Simulation summary

Within PBE, HfPtSi2 (Pmn21) (-3.6% biaxial strain in the (001) plane) is found to have a lattice constant a of 3.956 Å, a lattice constant b of 5.562 Å, a lattice constant c of 5.575 Å, a density of 11.64 g/cm³, a mean distance to the nearest neighbour of 2.530 Å and a shortest distance from Pt to its first shell of neighbours of 2.467 Å.

Within PBE+U, tetragonal CsMn2Ta3O10 (P4/mmm) is found to have a lattice constant a of 3.940 Å and a lattice constant c of 15.39 Å.

CdI2-type hafnium disulfide (-1.5% biaxial strain parallel to (0001)) was studied in PBE+D3(BJ), where its lattice constant a equals 3.551 Å, its lattice constant c equals 5.778 Å, its density equals 6.385 g/cm³, its mean distance to the nearest neighbour equals 2.530 Å, its shortest distance from S to its first shell of neighbours equals 2.530 Å and its longest distance from S to its first shell of neighbours equals 2.530 Å. Experimentally, unstrained HfS2 (CdI2 type, P-3m1) has a = 3.635 Å. Experimentally, unstrained HfS2 (hexagonal, P-3m1) has a density of 6.03 g/cm³ (theoretical density).

Within r2SCAN, InGa3Sb4 (P-4m2) (P-4m2 order) is found to have a lattice constant a of 4.407 Å, a lattice constant c of 12.51 Å, a density of 5.541 g/cm³ and a mean distance to the nearest neighbour of 2.686 Å.

PtNiO4 (C2/m) (-1% biaxial strain in the (100) plane) was studied in PBE+D3(BJ), where its lattice constant a equals 8.958 Å, its lattice constant b equals 2.966 Å, its lattice constant c equals 5.114 Å, its density equals 7.934 g/cm³, its mean distance to the nearest neighbour equals 1.918 Å and its shortest distance from O to its first shell of neighbours equals 1.885 Å.

MnP-type iridium monosilicide (Pnma) (at a pressure of 2.5 GPa) was studied in r2SCAN, where its lattice constant a equals 5.539 Å, its lattice constant b equals 3.227 Å, its lattice constant c equals 6.276 Å, its density equals 13.05 g/cm³, its mean distance to the nearest neighbour equals 2.404 Å and its shortest distance from Si to its first shell of neighbours equals 2.404 Å. When IrSi (Pnma) is measured, a = 5.546 Å (powder, on the paper's own axes). When IrSi (Pnma) at ambient pressure is measured, the density is 13.065 g/cm³ (X-ray).

dyscrasite (Ag3Sb) (Pmm2) was studied in r2SCAN, where its lattice constant a equals 3.189 Å, its lattice constant b equals 4.712 Å, its lattice constant c equals 5.239 Å, its density equals 9.394 g/cm³, its mean distance to the nearest neighbour equals 2.922 Å and its shortest distance from Sb to its first shell of neighbours equals 2.962 Å. In the lab, it shows a = 3.008, b = 4.828, c = 5.214 Å (on the paper's own axes) and a density of 9.74 g/cm³ (dyscrasite).

hexagonal Mg2CeCu9 (P63/mmc) was studied in LDA, where its lattice constant a equals 4.902 Å, its lattice constant c equals 15.73 Å, its density equals 7.716 g/cm³, its mean distance to the nearest neighbour equals 2.512 Å, its shortest distance from Ce to its first shell of neighbours equals 2.830 Å and its longest distance from Ce to its first shell of neighbours equals 3.439 Å. When it is measured, a = 5.05, c = 16.29 Å (hexagonal, ordered CeNi3-derived, 300 K, powder x-ray diffraction).